{"compound": "tetragonal Cu16Cd8Sn7SiTe32", "space_group": "I-42m", "method": "r2SCAN+rVV10", "heat of formation [eV per atom]": -0.24}
{"compound": "tetragonal TaMoN", "space_group": "P4/nmm", "method": "r2SCAN", "heat of formation [eV per atom]": -0.89}
{"compound": "cubic La3MgN", "space_group": "Pm-3m", "method": "PBEsol", "heat of formation [eV per atom]": -0.64}
{"compound": "tetragonal ZrFe2Si2", "space_group": "I4/mmm", "method": "r2SCAN", "heat of formation [eV per atom]": -0.56}
{"compound": "alpha-Mn3O4", "method": "r2SCAN+U+rVV10", "heat of formation [eV per atom]": -2.06, "experiment": "formation enthalpy = -1386.6 kJ/mol (298 K)"}
{"compound": "cubic Ni6ZnGa8", "space_group": "Pm-3m", "method": "r2SCAN", "heat of formation [eV per atom]": -0.29}
{"compound": "double perovskite Sr2LaBiO6", "method": "r2SCAN", "heat of formation [eV per atom]": -2.59}
{"compound": "rhombohedral Ag4SnP10", "space_group": "R3m", "method": "r2SCAN", "heat of formation [eV per atom]": -0.07}
{"compound": "orthorhombic SrZnO2", "space_group": "Pnma", "method": "r2SCAN+rVV10", "heat of formation [eV per atom]": -2.38}
{"compound": "D0a NbNi3", "method": "r2SCAN", "heat of formation [eV per atom]": -0.28, "experiment": "formation enthalpy = -127.2 kJ/mol (powder, calorimetry)"}
{"compound": "orthorhombic BaH2", "space_group": "Pnma", "method": "r2SCAN", "heat of formation [eV per atom]": -0.64, "experiment": "formation enthalpy = -40.9 kcal/mol (298 K)"}
{"compound": "monoclinic Sc2NiSi", "space_group": "P2_1/m", "method": "r2SCAN", "heat of formation [eV per atom]": -0.70}